DFT results

hexagonal CHf(0001) surface (space group P63/mmc, #194), 7.0 Å slab by PBEsol -> calculated band-gap energy 0.76 eV
rhombohedral GeSb2Te4 (space group R3m, #160) by HSE06 (remark: doubtful: the step to a band edge, which was taken from another method's bands, may not hold here) -> calculated band-gap energy 0.34 eV
tetragonal As3Ca2CsRb4 (space group I4/mmm, #139) by PBE -> calculated band-gap energy 0.00 eV
trigonal ordered Sc0.25Al0.75N (space group P3m1, #156) by HSE06 -> calculated band-gap energy 4.27 eV
InAs, (110) film, about 11 Å thick, with N for the outermost As by r²SCAN -> calculated band-gap energy 0.00 eV
tetragonal BiCuOSe(1 0 0) surface (space group P4/nmm, #129), 7.9 Å slab by r²SCAN -> calculated band-gap energy 0.71 eV; vs expt.: bulk BiCuOSe (tetragonal ZrCuSiAs type, P4/nmm): band gap 0.8 eV (powder, 300 K, UV-Vis diffuse reflectance)
rhombohedral ordered AlAs0.25Sb0.75 (space group R3m, #160) by SCAN -> calculated band-gap energy 0.73 eV
hexagonal BN (space group P-6m2, #187) by PBE0@PBE -> calculated band-gap energy 6.36 eV; vs expt.: optical gap 6.04 eV (deep-UV cryogenic micro-photoluminescence of the exciton)
rhombohedral Al2InO6Sc (space group R3, #146) by HSEsol -> calculated band-gap energy 4.95 eV
trigonal ordered Mg0.25Zn0.75S0.5Se0.5 (space group P3m1, #156) by PBEsol+D3(BJ) -> calculated band-gap energy 1.54 eV
ferroelectric orthorhombic O2Zr(1 0 0) surface, 13.1 Å slab by PBEsol (remark: doubtful: the cells may differ in a second way, such as a distortion that only some of them made, so their differences needn't come from the stated change) -> calculated band-gap energy 3.58 eV; vs expt.: O2Zr (phase not stated): band gap 5.8 eV (gate oxide)
Ga3As2Sb (space group Imm2) by HSE06@PBE -> calculated band-gap energy 0.80 eV